Computed values

We ran HSE06 on lead cadmium sulfide (Pb4CdS5) (space group I4) and found that its heat of formation is -0.57 eV per atom.
We ran r2SCAN on ZnTiO3 (space group Cmc21) (+1.5% uniaxial strain along [010]) and found that its calculated smallest direct gap is 2.770 eV. When unstrained ZnTiO3 (R-3) is measured, the band gap is 3.1 eV.
When calcium cadmium zinc selenide (CaCd2ZnSe4) (space group R3m) is calculated with DD-r2SCANH, the calculated E_gap is 2.29 eV.
We ran PBEsol on potassium calcium magnesium fluoride (K2CaMgF6) (space group Fm-3m) (remark: without LO-TO splitting) and found that its highest Γ-point phonon frequency is 497 1/cm.
We ran PET-OMat-S (machine-learned potential) on Ta3V2 (space group I4/mmm) and found that its cell volume per atom is 16.4 Å3/atom.
We ran r2SCAN+rVV10 on Mn2CoAl intermetallic (space group F-43m) (+3% biaxial strain in the (110) plane, other dimensions held) and found that its total energy per atom referenced to zero strain is 25.23 meV per atom and its mean in-plane normal stress in the tension-positive convention is 9.772 GPa.
We ran HSE06 on ordered Cd0.5Hg0.5MnTe2 (space group P3m1) (remark: not the ground state) and found that its magnetic moment is 1.25 μ_B/atom.
We ran rVV10 on SnPtS2Se2 (space group C2/m) (-1.6% uniaxial strain along [001]) and found that its lowest q = 0 optical phonon frequency ν_opt (minus sign if imaginary) is 78.20 1/cm.
When ordered Sn0.5Ge0.25Si0.25O2 (space group C2/m) is calculated with r2SCAN+rVV10, the cell volume per atom is 10.2 Å3/atom.
We ran PBEsol on ordered Mg0.4Cd0.2Zn0.4S (space group R3m) and found that its static dielectric constant ε0 is 8.3.
When bismuth disulfide (space group P-1) is calculated with HISS+SOC, the calculated E_gap is 1.66 eV. Experimentally, BiS2 (monoclinic high-pressure phase, C2/m) has a band gap of 1.1 eV (powder, UV-Vis-NIR spectroscopy).
We ran rev-vdW-DF2 on Sr2MgP2 (space group Cmc21) and found that its electron effective mass m* is 0.19 m₀.
We ran r2SCAN on NiPtCu8 intermetallic (space group P4/m) (-0.8% biaxial strain in the (001) plane) (remark: doubtful) and found that its DOS within ~0.2 eV of EF is 0.424 states/eV per atom.
When cadmium diarsenide (space group I4_122) is calculated with PBEsol, the lattice constant a is 7.959 angstrom, the unit-cell parameter c is 4.672 angstrom, the crystallographic density Dx is 5.885 g/cm³, the average nearest-neighbour interatomic distance is 2.533 angstrom, the minimum first-shell distance around As is 2.453 angstrom and the distance from arsenic to the furthest atom in its first coordination sphere is 2.692 angstrom. Experimentally, it has a = 7.954, c = 4.678 Å and a density of 5.88 g/cm³ (tetragonal).
We ran PBEsol on strontium lead copper oxide (SrPbCu4O4) (space group I-4m2) and found that its cell volume per atom is 14.5 Å3/atom.
We ran r2SCAN on scandium tungsten boride (ScW2B4) (space group Immm) and found that its DOS within ~0.2 eV of EF is 0.177 states/eV per atom.